crystal	symmetry	theory	result	experiment
InGa2NAs2	P3m1, trigonal	DFT (LDA)	ρ_calc 5.842 g/cc; ⟨d_NN⟩ 2.236 angstrom; unit-cell edge length a 3.787 angstrom; lattice constant c 9.569 angstrom; mean bond length between the N site and its 4 nearest neighbours 2.158 angstrom	-
epsilon-HfH2	I4/mmm	DFT-PBE	ρ_calc 11.43 g/cc; ⟨d_NN⟩ 2.051 angstrom; unit-cell edge length a 3.493 angstrom; lattice constant c 4.299 angstrom; mean bond length between the Hf site and its 8 nearest neighbours 2.051 angstrom	density = 11.37 g/cm³ (tetragonal, 298 K), a = 3.478, c = 4.361 Å (diffraction)
GaSbSeTe2	R3m, rhombohedral	PBE+D3(BJ)	ρ_calc 6.458 g/cc; ⟨d_NN⟩ 2.845 angstrom; unit-cell edge length a 4.051 angstrom; lattice constant c 28.54 angstrom; mean bond length between the Ga site and its 6 nearest neighbours 2.791 angstrom	-
Ba2Cu3As2O2	I4/mmm, tetragonal	DFT-PBEsol	ρ_calc 6.729 g/cc; ⟨d_NN⟩ 2.338 angstrom; unit-cell edge length a 4.056 angstrom; lattice constant c 19.42 angstrom; mean bond length between the Cu site and its 4 nearest neighbours 2.278 angstrom	-